Simulation summary

When Ge3N4 (I-43d) is calculated with evGW0 from r²SCAN, the minimum direct band gap (evGW0) is 3.89 eV.
We ran evGW0 from r²SCAN on Al2SiCN2 (Cmc21) and found that its minimum direct band gap (evGW0) is 5.75 eV.
When MoWSe2S2 (P-6m2) is calculated with evGW0 from r²SCAN, the minimum direct band gap (evGW0) is 1.32 eV. In the lab, MoWSe2S2 (alloy, P63/mmc) shows an optical gap of 1.74 eV (nanostructure, UV-Vis absorbance).
We ran evGW0 from r²SCAN on Cs2In2O3 (R32) and found that its minimum direct band gap (evGW0) is 2.89 eV.
We ran evGW0 from r²SCAN on TeS2 (P-3m1) and found that its minimum direct band gap (evGW0) is 0.60 eV.
We ran evGW0 from r²SCAN on BeMg2N2 (I4/mmm) and found that its minimum direct band gap (evGW0) is 4.60 eV.
We ran evGW0 from r²SCAN on C18H5 (P2/m) and found that its minimum direct band gap (evGW0) is 1.39 eV.
We ran evGW0 from r²SCAN on Zn3Si2As6H4 (I-42d) and found that its minimum direct band gap (evGW0) is 2.64 eV.